Calculated properties

r2SCAN gives Ta substituting for W (next to 4 Mo and 4 W) in NbW2Mo (F-43m) (1 in 16) a ΔE_sub of -0.19 eV.

MACE-MPA-0 (machine-learned potential) predicts that a neutral Mo vacancy (V_Mo) (site 1 of 3) in Mo₂N₃ (Cm) (N-rich case, periodic cell with 30 atoms) has an E_form of 2.44 eV.

PBEsol predicts that the SrZn₂AlSi (100) surface (I4mm) (d_slab = 4.2 Å) has a near-Fermi-level density of states (DOS, window half-width ≈ 0.2 eV) of 0.455 states/eV per atom.

r2SCAN predicts that D022-TiNi₃ has an atomic volume of 11.5 A^3/atom. In experiments on TiNi3 (P63/mmc), the volume is 11.67 Å³/atom (diffraction).

HSE06 gives the Ag₂CuZn₃ (010) surface (Cmmm) (d_slab = 19.0 Å) a work function φ of 4.59 eV.

HSE06 gives Sc₆BiSe₃ (P2₁/m) (remark: doubtful: it includes the strain energy of another functional's geometry) an enthalpy of formation of -1.19 eV per atom.

AM05 predicts that the PtAuSn₄ (101) surface (P4/mmm) (d_slab = 3.8 Å) has a work function φ of 4.13 eV.

LDA predicts that Pd₂Au₂Ag₃ (C2/m) has a near-Fermi-level density of states (DOS, window half-width ≈ 0.2 eV) of 0.317 states/eV per atom.

r2SCAN predicts that In₅Al₂P₅Sb₂ (R3m) has an a-axis length of 4.220 Å and a lattice constant c of 72.67 Å.

PBEsol predicts that a neutral In-on-Au antisite (In_Au) in Ni₂AuIn (P4/mmm) (32-atom cell, μ_i = μ_i(pure element)) has an E_form of 0.18 eV.

CHGNet 0.3.0 (machine-learned potential) predicts that BaCoO₃ (Cmcm) has an atomic volume of 15.6 A^3/atom. When BaCoO3 (P-6m2) is measured, the volume is 13.11 Å³/atom (diffraction).

HSE06+D3(BJ) predicts that a neutral In-on-Te antisite (site 1 of 2) in In4TeSe2S (Pm) (32-atom cell, from the pure elements) has an E_form of 2.47 eV.

HSEsol predicts that Heusler ErAg₂In has a calculated VBM–CBM gap of 0.00 eV.

HSE06 predicts that the HfZr₄N (110) surface (P1̄) (d_slab = 11.1 Å) (remark: doubtful: it includes the strain energy of another functional's geometry) has an E_surf of 1.96 J/m².

PBEsol predicts that FeW3B4 (Pc) has an enthalpy of formation of -0.37 eV per atom.

HSE06 gives the V₃Mo (110) surface (Cmcm) (d_slab = 9.8 Å) a calculated VBM–CBM gap of 0.00 eV.